Within MACE-MPA-0 (machine-learned potential), Sn₆Cu₃Au₂Co (P3m1, no. 156) is found to have a ΔHf of -0.08 eV per atom.
V₃Se₄ (P-1, no. 2) was studied in GGA-PBEsol, where its a-axis lattice constant equals 3.321 angstrom, its lattice parameter b equals 6.068 angstrom, its c equals 6.755 angstrom, its density equals 6.534 g/cm3, its average nearest-neighbor distance equals 2.454 angstrom and its shortest V–neighbor distance in the first coordination shell equals 2.411 angstrom.
SnIn₂STe₂ (P3m1, no. 156) (constrained to the In₂GeSTe₂ lattice) was studied in r2SCAN meta-GGA, where its electronic density of states near the Fermi level (within about 0.2 eV) equals 0.423 states/eV per atom.
CaNaAuGeS4 (C2) (-4.5% biaxial strain in the (010) plane) was studied in r2SCAN meta-GGA (remark: doubtful: two programs disagree under PBEsol), where its energy relative to the unstrained structure equals 25.84 meV/atom.
Within HSE06 hybrid DFT, KRbC₂O₂ (Cmcm, no. 63) is found to have an a-axis lattice constant of 5.764 angstrom, a lattice parameter b of 12.96 angstrom, a c of 5.754 angstrom, a density of 2.790 g/cm3, an average nearest-neighbor distance of 1.750 angstrom and a shortest O–neighbor distance in the first coordination shell of 1.297 angstrom.
Zr₅Al₁₅La₃O₃₇ (Cc, no. 9) (constrained to the La₃Al₁₅Ti₅O₃₇ lattice) was studied in r2SCAN meta-GGA (remark: doubtful: the cell isn't fully relaxed), where its theoretical VBM–CBM gap equals 4.14 eV.
C16H4F6P2Se2 (P-1) was studied in DFT-LDA, where its directionally averaged hole effective mass (harmonic mean) equals 2.638 m₀.
AlInPSb (P2₁/m, no. 11) (biaxially strained by -2% in the (001) plane) was studied in r2SCAN meta-GGA, where its theoretical VBM–CBM gap equals 0.00 eV.
Within GGA-PBEsol, BaSbTe₂F (P4/mmm, no. 123) is found to have a theoretical VBM–CBM gap of 0.00 eV.
Within HSE06 hybrid DFT, uranium nitride chloride (P4/nmm, no. 129) (+1% [001] uniaxial strain) is found to have a maximum local spin moment of 1.574 Bohr magnetons.
Fe3Pt8 (C2/m) was studied in SevenNet-l3i5 (machine-learned potential), where its atomic volume equals 14.6 Å³/atom.
CoAu₂MgC (P4/mmm, no. 123) was studied in SevenNet-l3i5 (machine-learned potential), where its Hill-averaged shear modulus GH equals 36.28 GPa, its VRH-averaged elastic modulus E equals 102.6 GPa, its single-crystal elastic constant C11 equals 268.4 GPa, its single-crystal elastic constant C12 equals 135.0 GPa, its single-crystal elastic constant C13 equals 150.2 GPa and its single-crystal elastic constant C33 equals 406.8 GPa.
FeB-type manganese monoboride (-1.5% [010] uniaxial strain) was studied in PBEsol+DMFT, where its theoretical VBM–CBM gap equals 0.00 eV. As measured, unstrained MnB (Pnma) has a band gap of 0 eV (a metal, no gap).
Within HSE06+D3, GeCl3F3Si (C2/m) (at 4 GPa) is found to have an a-axis lattice constant of 12.38 angstrom, a lattice parameter b of 9.017 angstrom, a c of 5.562 angstrom, a density of 2.830 g/cm3, an average nearest-neighbor distance of 1.851 angstrom and a shortest Si–neighbor distance in the first coordination shell of 1.988 angstrom.
In₂CdSc (P4/mmm, no. 123) was studied in MACE-MPA-0 (machine-learned potential), where its Hill-averaged shear modulus GH equals 28.10 GPa, its VRH-averaged elastic modulus E equals 72.52 GPa, its single-crystal elastic constant C11 equals 84.55 GPa, its single-crystal elastic constant C12 equals 38.27 GPa, its single-crystal elastic constant C13 equals 45.98 GPa and its single-crystal elastic constant C33 equals 91.76 GPa.
CuMoTi₂ (Fm-3m, no. 225) was studied in OFR2, where its ΔHf equals -0.12 eV per atom.
Within DFT-LDA, a sheet of plutonium tribromide is found to have a net magnetization of 1.25 μB per atom.
Within HSE06+D3(BJ), Sb₂Ga₂Se₃Te₃ (P2/m, no. 10) (+3.6% shear deformation between [010] and [100]) is found to have a theoretical VBM–CBM gap of 0.00 eV.
Within EAM (force field), AgNi₄Pt₅ (P4/mmm, no. 123) is found to have a single-crystal elastic constant C44 of 74.18 GPa, a polycrystalline Poisson's ratio ν (Hill average) of 0.376, a polycrystalline P-wave velocity of 4.033 km/s, a transverse sound velocity vt of the polycrystalline aggregate of 1.798 km/s and a Debye temperature (elastic) of 255.4 K.
Within GGA-PBEsol, Nb₂SrBa₃O₉ (P6₃/mmc, no. 194) (biaxially strained by +3% in the (0001) plane) is found to have an atomic volume of 16.9 Å³/atom. Experimentally, unstrained Nb2SrBa3O9 (P63/mmc) has a volume of 16.33 Å³/atom (diffraction).
Within Stillinger-Weber (force field), Cd4ZnHgSe5Te (Cm) (-3% uniaxial strain along [001]) is found to have an energy relative to the unstrained structure of 5.395 meV/atom and an applied uniaxial stress (σ > 0 for tension) of -2.054 GPa.
Within rev-vdW-DF2, C2F6O (P21/m) is found to have an average nearest-neighbor distance at the 4-coordinate O site of 1.818 angstrom.
ZnGa₂N (Cmcm, no. 63) was studied in r2SCAN meta-GGA, where its ΔHf equals 0.14 eV per atom.
Within GGA-PBEsol, ordered Sn₀.₀₆₂₅Ge₀.₁₂₅Si₀.₈₁₂₅ (P-42m, no. 111) is found to have a ΔHf of 0.04 eV per atom.
Ni₄Ir (Immm, no. 71) was studied in BLYP, where its net magnetization equals 0.40 μB per atom.
Within GGA-PBEsol, NiTiO3 (Pnma) is found to have a ΔHf of -2.04 eV per atom. Experimentally, NiTiO3 (trigonal) has a formation enthalpy of -1202.1 kJ/mol (298 K).
magnesium orthosilicate (P-3m1, no. 164) was studied in SCAN, where its theoretical direct gap Eg,dir equals 5.467 eV. Measurements on Mg2SiO4 (forsterite, olivine, Pnma) find a band gap of 8.8 eV (approximate).
Within MACE-MPA-0 (machine-learned potential), BeCu2GeSe4 (Ama2) is found to have a ΔHf of -0.33 eV per atom.
Within SOGGA, GaZnTi₆ (Pm-3, no. 200) (biaxially strained by +1.5% in the (001) plane) is found to have an atomic volume of 15.8 Å³/atom.
Fe4Co3PdB4 (Amm2) (+1.8% shear strain between [100] and [010]) was studied in GGA-PBEsol, where its average nearest-neighbor distance equals 2.067 angstrom, its shortest Fe–neighbor distance in the first coordination shell equals 2.081 angstrom and its first-shell Fe bond distance (max.) equals 2.719 angstrom.
Ti2InN (P63/mmc) (+3% biaxial strain in the (0001) plane) was studied in GGA-PBEsol, where its electronic density of states near the Fermi level (within about 0.2 eV) equals 0.550 states/eV per atom, its energy relative to the unstrained structure equals 14.41 meV/atom and its average in-plane stress (σxx + σyy)/2 (tensile > 0) equals 6.250 GPa.
Within PBEsol+DMFT, LaCoC2 (P41) is found to have a long-time d-shell moment in the paramagnet (maximum over sites) of 0.109 Bohr magnetons, a max. d-shell μ_inst of 1.428 Bohr magnetons and a quasiparticle mass renormalisation of 1.242.